DFT results

KAuCdSe2 in P2/c
functional: PET-MAD-S 1.6 (machine-learned potential)
lowest optical phonon at the zone centre (negative if imaginary): 36.26 cm⁻¹

intermetallic Pd5Pt in P-62m, No. 189
functional: GGA-PBEsol
lowest optical phonon at the zone centre (negative if imaginary): 67.44 cm⁻¹

Cd5ZnS2Te4 in Cm, No. 8, +3% biaxial strain in the (001) plane, other dimensions held
functional: MN15
calculated band gap: 2.04 eV

ilmenite-type zinc metagermanate
functional: HSE
calculated band gap: 4.41 eV

intermetallic Cd6Cu in R-3, No. 148
functional: SevenNet-l3i5 (machine-learned potential)
bulk modulus: 48 GPa

InSc2CSn in P4/mmm, No. 123
functional: vdW-DF
density of states within about 0.2 eV of the Fermi level: 0.401 states/eV per atom

platinum niobium sulfide (Pt3Nb2S8) in P-3m1, No. 164
functional: PET-MAD-S 1.6+D3(BJ) (machine-learned potential)
bulk modulus: 23 GPa

intermetallic MoPdPt in Cmmm, No. 65
functional: GGA-PBEsol
formation energy: -0.25 eV per atom

Lu3Ta2N5O2 in I4/mmm
functional: EV93
remark: doubtful
hole mass (harmonic mean over directions): 0.891 m_e

intermetallic Mn3Fe3Pd2Ni4 in P2/m, No. 10
functional: r²SCAN
density of states within about 0.4 eV of the Fermi level: 0.559 states/eV per atom
spin polarisation near the Fermi level: -49.61 %
largest spin moment on one atom: 3.749 μB

gold silver indium antimonide (Au3AgIn3Sb2) in I-4m2, No. 119, -2% biaxial strain in the (110) plane
functional: PET-OMAD-S (machine-learned potential)
volume: 23.2 Å³ per atom

carbon ditelluride in P42/mnm, No. 136
functional: r2SCAN+rVV10+SOC
volume: 35.6 Å³ per atom

hexagonal vanadium diboride, -2.4% biaxial strain in the (0001) plane
functional: PET-OMat-S (machine-learned potential)
remark: without LO-TO splitting
highest zone-center phonon frequency: 1006 cm⁻¹

titanium nickel silicide (Ti2NiSi2) in P4/mbm, No. 127
functional: LDA
volume: 13.3 Å³ per atom

sodium niobium selenide (NaNbSe2) in P-6m2, No. 187
functional: MACE-MPA-0 (machine-learned potential)
formation energy: -1.01 eV per atom

intermetallic HfMn4Zn in F-43m, No. 216
functional: r²SCAN
density of states within about 0.2 eV of the Fermi level: 1.061 states/eV per atom

InGa5AsSb5 in P3m1, No. 156
functional: AM05
volume: 28.7 Å³ per atom

Y2SnGeO7 in Cm
functional: GGA-PBEsol
remark: doubtful
hole mass (harmonic mean over directions): 2.343 m_e

BaCo2Si in P63/mmc, -2.4% biaxial strain in the (0001) plane
functional: LDA
remark: doubtful
volume: 18.0 Å³ per atom

intermetallic IrMn in P4/mmm, No. 123, +1% biaxial strain in the (001) plane
functional: r²SCAN
volume: 13.8 Å³ per atom
experiment: unstrained IrMn (P4/mmm): volume 13.53 Å³/atom (diffraction)

fcc gold, +1.5% biaxial strain in the (111) plane
functional: PET-OMAD-S (machine-learned potential)
energy relative to the unstrained cell: 2.397 meV/atom
mean in-plane stress, positive in tension: 1.461 GPa

Ta3W3Ru2 in Immm
functional: r²SCAN
density of states within about 0.2 eV of the Fermi level: 0.965 states/eV per atom

pyrochlore Y2Mo2O7, at 10 GPa
functional: GGA-PBEsol
calculated band gap: 0.00 eV

Zr2SOH2Br2 in Pm, No. 6
functional: r2SCAN+D3(BJ)
mean electron effective mass: 1.80 electron masses

titanium nickel silicide (TiNi3Si2) in P-6m2, No. 187
functional: PBEsol+DMFT
largest lasting moment of a d shell in the paramagnet: 0.241 μB
largest instantaneous moment of a d shell: 1.644 μB
mass enhancement of the quasiparticles: 1.300

Ge4SSeTe2 in Cmmm
functional: GGA-PBEsol
volume: 23.1 Å³ per atom

LiC2S2 in C2/m, No. 12
functional: GGA-PBEsol
volume: 17.9 Å³ per atom

Pd3AuSn2Sb6 in R-3
functional: MACE-MPA-0 (machine-learned potential)
shear modulus (Hill average): 18.51 GPa
Young's modulus (Hill average): 51.18 GPa
elastic constant C11: 93.88 GPa
elastic constant C12: 58.94 GPa
elastic constant C13: 61.51 GPa
elastic constant C33: 104.7 GPa

D022 VPt3
functional: r2SCAN+rVV10
density of states within about 0.2 eV of the Fermi level: 0.751 states/eV per atom
mean Fermi velocity: 4.030 10⁵ m/s
spin polarisation near the Fermi level: 41.42 %
largest spin moment on one atom: 1.284 μB
experiment: VPt3 (phase not stated): ordered moment 1 μB (for V, 1.7 K, atomically ordered)

In2Si2P3Br3, atomically thin sheet
functional: r²SCAN
remark: doubtful
electron affinity: 4.04 eV

HgTe in P3221, -1.2% uniaxial strain along [0001]
functional: GGA-PBEsol
onset of strong absorption (10 per μm): 1.440 eV
reflectance at 589 nm: 56.24 %
refractive index at 589 nm: 4.341
extinction coefficient at 589 nm: 3.340
refractive index at 193 nm: 1.181
extinction coefficient at 193 nm: 1.783
experiment: unstrained HgTe (F-43m): refractive index 3.7

intermetallic ScAuIn5 in P4/mmm, No. 123, -3% uniaxial strain along [001], other dimensions held
functional: r2SCAN+D3(BJ)-ATM
calculated band gap: 0.00 eV